DFT results

Q: What does EAM (force field) give for Fe2Co3Pt4 (space group C2/m)?
A: The shear modulus (VRH average) is 55.64 GPa, the polycrystalline Young's modulus (Hill) is 153.7 GPa, the ν_VRH is 0.381, the polycrystalline longitudinal elastic wave velocity vl is 4.306 km/s, the transverse elastic wave velocity in the polycrystal is 1.886 km/s and the Debye temperature ΘD from the average sound velocity is 272.4 K.

Task: estimate the DFT (r2SCAN) result for In6GaAs7 (space group R3).
Answer: shear modulus (VRH average) 30.81 GPa, polycrystalline Young's modulus (Hill) 78.80 GPa, elastic stiffness coefficient c11 106.6 GPa, elastic stiffness coefficient c12 39.00 GPa and elastic stiffness coefficient c13 32.40 GPa

Q: What does hybrid DFT (HSE06) give for BaAu3Ni2 (space group P6/mmm)?
A: The shear modulus (VRH average) is 42.35 GPa, the polycrystalline Young's modulus (Hill) is 111.6 GPa, the elastic stiffness coefficient c11 is 144.2 GPa, the elastic stiffness coefficient c12 is 75.98 GPa, the elastic stiffness coefficient c13 is 76.05 GPa and the elastic stiffness coefficient c33 is 177.7 GPa.

Task: estimate the vdW-DF-C09 result for LiTaO2 (space group P63/mmc).
Answer: shear modulus (VRH average) 128.6 GPa, polycrystalline Young's modulus (Hill) 311.1 GPa, elastic stiffness coefficient c11 481.3 GPa, elastic stiffness coefficient c12 115.5 GPa and elastic stiffness coefficient c13 55.59 GPa

Q: What does SevenNet-0 (machine-learned potential) give for ZrTa2Al4 (space group I4/mmm)?
A: The shear modulus (VRH average) is 21.96 GPa, the polycrystalline Young's modulus (Hill) is 62.36 GPa, the elastic stiffness coefficient c11 is 181.3 GPa, the elastic stiffness coefficient c12 is 126.0 GPa, the elastic stiffness coefficient c13 is 101.5 GPa and the elastic stiffness coefficient c33 is 157.9 GPa.

Task: estimate the SevenNet-0 (machine-learned potential) result for Ni4CoAl5 (space group P4/mmm).
Answer: shear modulus (VRH average) 44.77 GPa, polycrystalline Young's modulus (Hill) 123.6 GPa, elastic stiffness coefficient c11 198.4 GPa, elastic stiffness coefficient c12 157.6 GPa, elastic stiffness coefficient c13 158.7 GPa and elastic stiffness coefficient c33 204.0 GPa

Task: estimate the MACE-MPA-0 (machine-learned potential) result for VRu2MoN4 (space group P3m1).
Answer: shear modulus (VRH average) 107.3 GPa, polycrystalline Young's modulus (Hill) 286.4 GPa, elastic stiffness coefficient c11 447.0 GPa, elastic stiffness coefficient c12 202.5 GPa, elastic stiffness coefficient c13 166.5 GPa and elastic stiffness coefficient c33 657.3 GPa

Experimentally, Tb3Ga5O12 (Ia-3d) has a C44 of 96.7 GPa (single crystal, 1.4 K, ultrasound velocity).
Q: What does SevenNet-0 (machine-learned potential) give for Tb3Ga5O12 (space group Ia-3d)?
A: The shear modulus (VRH average) is 74.25 GPa, the polycrystalline Young's modulus (Hill) is 192.1 GPa, the elastic stiffness coefficient c11 is 248.0 GPa, the elastic stiffness coefficient c12 is 108.4 GPa, the elastic stiffness coefficient c44 is 77.40 GPa and the ν_VRH is 0.293.